Simulation summary

[r2SCAN] LiScSn2O6 (R3, No. 146), uniaxially strained by -1.2% along [0001]: calculated direct band gap = 3.578 eV
[r2SCAN] Hf2Sn (I4/mmm) (remark: without LO-TO splitting): highest phonon wavenumber at q = 0 (without LO–TO splitting) = 154 cm⁻¹
[HSE06] Y3AsBi2 (P-3m1, No. 164), in the Y3PBi2 lattice: lowest zone-center optical phonon frequency (negative if imaginary) = 74.48 cm⁻¹
[AM05] MgGeN2 (R-3m): mh* (harmonic average over directions) = 0.695 m₀
[LDA] Sr2La2Ag2Se5S (C2/m, No. 12) (remark: doubtful: it includes the strain energy of another functional's geometry): alloy formation enthalpy from the C2/m parent compounds SrLaAgSe3 and SrLaAgS3 = 7.966 meV atom⁻¹
[HSEsol] Ca2CuIn (P4/mmm, No. 123), in the Ca2AgIn lattice: D(E) averaged from about 0.2 eV below to about 0.2 eV above EF = 0.590 states/eV per atom
[PBEsol] Co2NbSi3 (P-4m2, No. 115): lowest zone-center optical phonon frequency (negative if imaginary) = 186.2 cm⁻¹
[mBEEF] TiHfZr2 (P4/mmm, No. 123): mean atomic volume = 21.1 A^3/atom
[PBEsol] In2AlP3 (P-3m1), -2% biaxial strain in the (0001) plane: phonon-limited basal-plane resistivity at room temperature = 37.87 uOhm cm, ρph(300 K) along c = 41.34 uOhm cm, electron-phonon coupling constant λ = 0.982, electronic MFP λe (T = 300 K) = 3.262 nm
[LDA] Cd2Zn2SSe3 (P3m1, No. 156): ΘD (elastic) = 231.9 K
[SOGGA] rocksalt ScN (Fm-3m, No. 225), uniaxially strained by +4.5% along [111] (remark: without LO-TO splitting): highest phonon wavenumber at q = 0 (without LO–TO splitting) = 293 cm⁻¹ [lab value: ScN (Fm-3m): highest zone-centre phonon = 340.7 cm⁻¹ (film, spectroscopic ellipsometry)]
[RPA@r²SCAN] tetragonal ZrO2 (remark: doubtful: it includes the strain energy of another functional's geometry): E_f = -3.67 eV/atom [lab value: ZrO2 (phase not stated): formation enthalpy = -258.2 kcal/mol (298 K)]
[PET-OMAD-S (machine-learned potential)] AlNbO4 (F-43m, No. 216) (remark: without LO-TO splitting): highest phonon wavenumber at q = 0 (without LO–TO splitting) = 1017 cm⁻¹
[vdW-DF2] Cd2Hg2ZnS5 (Cm, No. 8): E_f = -0.50 eV/atom
[PBEsol] Pb3MgS4 (Amm2, No. 38): calculated direct band gap = 0.869 eV
[r2SCAN] MgTlInCl4 (Cm, No. 8) (remark: doubtful): mh* (harmonic average over directions) = 2.541 m₀